Calculated properties

Compound; Symmetry; Theory; Result; observed
ZrSnS3; Pnma; optB88-vdW; "lattice parameter a 9.326 Å; lattice parameter b 3.752 Å; c-axis length 13.860 Å"; a = 9.188, b = 3.717, c = 13.839 Å (diffraction, on the paper's own axes)
NaCeP2Se6; P2_1/c; optB88-vdW; "lattice parameter a 12.200 Å; lattice parameter b 7.719 Å; c-axis length 11.749 Å; ∠(a, c) 111.72 °"; -
Mg3Al2Si3O12 garnet; -; rVV10; lattice parameter a 11.578 Å; a = 11.456 Å (298 K, diffraction)
calcite-type MgCO3; -; MS2; "lattice parameter a 4.631 Å; c-axis length 14.939 Å"; a = 4.633, c = 15.016 Å (magnesite)